Calculated properties

PBE0 run on SiSn in Cm finished: calculated E_g = 1.10 eV
GGA-PBE run on MoTi2TaCN3 in P3m1, lattice fixed to that of TaMoW2CN3 finished: total magnetic moment per atom = 0.17 μB per atom
GGA-PBEsol run on Al2Ta in P6_222, at 12 gigapascals finished: lattice parameter along the a axis = 4.834 angstrom, unit-cell parameter c = 6.788 angstrom, crystal density = 8.520 g/cm3, average nearest-neighbor distance ⟨d_NN⟩ = 2.650 angstrom, shortest Ta–neighbor distance in the first coordination shell = 2.650 angstrom, maximum distance from Ta to its first-shell neighbors = 2.807 angstrom
optB88-vdW run on NbLaMg2O6 in Fm-3m finished: calculated direct gap E_g,dir = 0.362 eV
r²SCAN run on V3YSrO7 in Cmm2 finished: maximum atom-resolved spin moment = 1.780 μ_B
GGA-PBEsol run on SiGe5N8 in Pm, +0.8% isotropic strain within the (001) plane finished: volume per atom = 12.3 Å^3/atom
PBE+D3(BJ) run on 1T-PtSe2, at 0.5 gigapascals finished: volume per atom = 19.6 Å^3/atom [expt.: PtSe2 (P-3m1) at ambient pressure: volume = 20.18 Å³/atom (diffraction)]
GGA-PBE run on GeSi2O6 in C2, -0.5% isotropic strain within the (001) plane finished: lattice parameter along the a axis = 8.763 angstrom, b = 4.980 angstrom, unit-cell parameter c = 5.586 angstrom, crystal density = 3.063 g/cm3, average nearest-neighbor distance ⟨d_NN⟩ = 1.644 angstrom, shortest Ge–neighbor distance in the first coordination shell = 1.752 angstrom